[PBEsol] LaNiRuGe₂ in P4/nmm, at the lattice parameters of LaNiRuSn₂: computed band gap = 0.00 eV
[r²SCAN] Co3PdNi4 in C2/m, +1% biaxial strain in the (100) plane: computed band gap = 0.00 eV
[MACE-MPA-0+D3(BJ) (machine-learned potential)] NaS2TaO7 in Cmcm: V/N = 14.1 Å³/atom
[HSE06] Mg₂Pt₄B in Cmmm, pressure: 6 GPa: computed band gap = 0.00 eV
[MS-PBEl] Cs2TaI6 in P-3m1 (remark: doubtful: it relaxed to a cell whose proportions differ from the given one's by over 8%): near-Fermi-level density of states (DOS, window half-width ≈ 0.2 eV) = 1.334 states/eV per atom
[PET-MAD-S 1.6 (machine-learned potential)] MoSe₂ (molybdenum diselenide) in C2/m (remark: doubtful: it includes the strain energy of another functional's geometry): formation energy from the elements = -0.63 eV atom⁻¹ [experiment: MoSe2 (P63/mmc): formation enthalpy = -234.2 kJ/mol (powder, 298.15 K, fluorine-combustion calorimetry)]
[SevenNet-l3i5 (machine-learned potential)] WAg₁₂ in Im3̄: incompressibility = 78 GPa
[PET-OMat-S (machine-learned potential)] IrRhNi₂Al₄ in R3̄m: polycrystalline shear modulus in the Voigt-Reuss-Hill approximation = 36.74 GPa, Hill Young's modulus E_H = 103.2 GPa, elastic stiffness c11 = 286.0 GPa, elastic stiffness c12 = 142.3 GPa, elastic stiffness c13 = 107.4 GPa, elastic stiffness c33 = 322.4 GPa
[r2SCAN+rVV10] YbCl2 in P-3m1 (remark: 4f levels left out): hole conductivity effective mass (directional harmonic mean) = 1.273 m₀
[r²SCAN] LiRhSe2 in P-3m1: V/N = 18.0 Å³/atom
[SCAN] NiGaO3 in P63/mmc: near-Fermi-level density of states (DOS, window half-width ≈ 0.2 eV) = 0.253 states/eV per atom, spin polarisation near the Fermi level = 100 %, largest atomic spin magnetic moment = 1.103 Bohr magnetons
[LDA] Cs₂SnCl₅Br in I4mm: conduction-band effective mass = 0.51 m₀
[PBEsol] MgFeCl₆ in R3̄, ferromagnetic: V/N = 20.1 Å³/atom
[mTASK] C₈H₆N₂O₂Se₄ in P1̄, (100) in-plane biaxial strain of +1.6% (remark: doubtful): conduction-band effective mass = 1.23 m₀
[r²SCAN] TaCo₂Ni in I4̄m2, +3% [100]/[001] shear strain: near-Fermi-level density of states (DOS, window half-width ≈ 0.2 eV) = 0.503 states/eV per atom, average electron speed at the Fermi level = 3.754 10⁵ m/s, spin polarisation near the Fermi level = -34.16 %, largest atomic spin magnetic moment = 1.415 Bohr magnetons, elastic strain energy = 5.050 meV per atom, tangential stress = 4.435 GPa
[HSE06] Sn2HgS3 in I4/mmm: computed band gap = 0.00 eV
[r2SCAN0] SrAuO2 in C2/m, -1.5% uniaxial strain along [010], other dimensions held: computed band gap = 3.88 eV
[MGGAC] C₂H₆O₂S in Cmcm: conduction-band effective mass = 0.67 m₀
[HSE06+D3(BJ)] TaWS₂Se₂ in R3m (remark: doubtful: it includes the strain energy of another functional's geometry): formation energy from the elements = -0.91 eV atom⁻¹
[MACE-MPA-0 (machine-learned potential)] Co₂Cu₄AgAl in Pmm2: formation energy from the elements = 0.06 eV atom⁻¹
[PET-OMAD-S (machine-learned potential)] YCuTe₂ in C2/m: formation energy from the elements = -0.90 eV atom⁻¹
[HSE06+D3] C₂₀H₁₄N₂ in P1̄, pressure: 3 GPa: conduction-band effective mass = 2.24 m₀
[PET-OMat-S (machine-learned potential)] Ti₈NiZn₃ in P4/mmm: polycrystalline shear modulus in the Voigt-Reuss-Hill approximation = 51.01 GPa, Hill Young's modulus E_H = 132.6 GPa, elastic stiffness c11 = 173.2 GPa, elastic stiffness c12 = 62.69 GPa, elastic stiffness c13 = 96.72 GPa, elastic stiffness c33 = 132.5 GPa
[r2SCAN+rVV10] C₁₉Cr₂Fe₃O₁₉Sb₂ in P1̄, -2% axial strain in the [010] direction: longest C–X distance (X = first-shell neighbor) = 1.148 Å, mean ε_trans = 0.423 %
[PBEsol+DMFT] CrNi₆Si in P4/mmm: largest screened d-shell local moment in the paramagnetic phase = 2.222 Bohr magnetons, maximum instantaneous local moment of a d shell = 2.864 Bohr magnetons
[r²SCAN] CsCaSbCl₆ in P312: photon energy at which the absorption coefficient reaches 10 μm⁻¹ = 3.922 eV, optical reflectivity at a wavelength of 589 nm = 9.164 %, real refractive index (589 nm) = 1.868, extinction coefficient k at 589 nm = 0.000, real refractive index (193 nm) = 1.826, extinction coefficient k at 193 nm = 1.975
[HSE06] MnFe₂Al in P4/mmm: magnetization M = 2.39 μB per atom [experiment: MnFe2Al (L2_1, Fm-3m): saturation moment per atom = 0.395 μB]
[r2SCAN+rVV10] PbBiTe3 in P21/m: mean bond length between the Pb site and its 6 nearest neighbours = 3.221 Å
[PBEsol] MgCu2SiSe4 in I-42m: elastic stiffness c13 = 56.62 GPa, elastic stiffness c33 = 82.35 GPa, elastic stiffness c44 = 32.67 GPa, isotropic Poisson ratio (VRH) = 0.343, polycrystalline longitudinal sound velocity = 4.582 km s⁻¹, shear sound speed (polycrystalline) = 2.239 km s⁻¹
[HSE06] K₃RbHgP₂ in R3m: computed direct gap E_g,dir = 1.643 eV
[PBEsol+DMFT] Ga2CrTeO8 in Cmmm, on the lattice of In2CrTeO8: largest screened d-shell local moment in the paramagnetic phase = 2.123 Bohr magnetons, maximum instantaneous local moment of a d shell = 2.445 Bohr magnetons
[HSE06@PBE] GeBiSbS₄, 2D form: ionization potential = 5.91 eV